Calculated properties

We ran r²SCAN+rVV10 on P4Se3 [R-3m] and found that its density is 4.158 g/cm³, its mean distance to the nearest neighbour is 2.472 Å, its lattice constant a is 3.533 Å, its lattice constant c is 39.99 Å and its mean distance from the P site to its first shell of neighbours is 2.495 Å.

When cubic IrPS [P2$_1$3, no. 198] (uniaxial strain ε = +1.2% along [001]) is calculated with HSE06, the density is 9.379 g/cm³, the mean distance to the nearest neighbour is 2.224 Å, the shortest distance from P to its first shell of neighbours is 2.166 Å, the longest distance from P to its first shell of neighbours is 2.354 Å and the mean transverse strain is -0.167 %. In experiments on unstrained IrPS (pyrite type), the density is 9.4 g/cm³ (298 K, X-ray density).

When Ca6AlPbO2 [Fm-3m] is calculated with r2SCAN, the density is 3.738 g/cm³, the mean distance to the nearest neighbour is 2.614 Å, the lattice constant a is 9.656 Å, the mean distance from Al to its 12 nearest neighbours is 3.414 Å and the mean distance from Pb to its 12 nearest neighbours is 3.414 Å.

We ran r2SCAN on tetragonal La$_2$AsS [P4/mmm, no. 123] and found that its density is 5.782 g/cm³, its mean distance to the nearest neighbour is 3.021 Å, its lattice constant a is 4.277 Å, its lattice constant c is 6.043 Å and its mean distance from the S site to its 6 nearest neighbours is 3.023 Å.

When trigonal In$_3$AlGa$_2$Sb$_6$ [P31m, no. 157] is calculated with r2SCAN, the density is 5.358 g/cm³, the mean distance to the nearest neighbour is 2.709 Å, the lattice constant a is 7.750 Å, the lattice constant c is 7.397 Å, the mean distance from Ga to its 4 nearest neighbours is 2.700 Å and the mean distance from Al to its 4 nearest neighbours is 2.713 Å.

We ran r2SCAN on beta-SbO$_2$ and found that its density is 6.609 g/cm³, its mean distance to the nearest neighbour is 1.996 Å, its lattice constant a is 12.13 Å, its lattice constant b is 4.864 Å, its lattice constant c is 5.406 Å and its β of the conventional cell is 104.2 °. Measurements on it find a = 12.057, b = 4.835, c = 5.384 Å (single crystal, single-crystal X-ray diffraction, on the paper's own axes). Measurements on SbO2 (cervantite, Pna21) find a density of 6.64 g/cm³.

When tetragonal AgGeP$_2$ [I$\bar{4}$2d, no. 122] is calculated with r2SCAN, the density is 4.768 g/cm³, the mean distance to the nearest neighbour is 2.369 Å, the lattice constant a is 5.673 Å, the lattice constant c is 10.49 Å and the mean distance from the Ag site to its 4 nearest neighbours is 2.457 Å.

When monoclinic Sr$_3$NF$_3$ [P2$_1$/m, no. 11] is calculated with HSE06, the density is 4.227 g/cm³, the mean distance to the nearest neighbour is 2.495 Å, the lattice constant a is 7.108 Å, the lattice constant b is 3.800 Å, the lattice constant c is 9.914 Å and the β of the conventional cell is 101.6 °.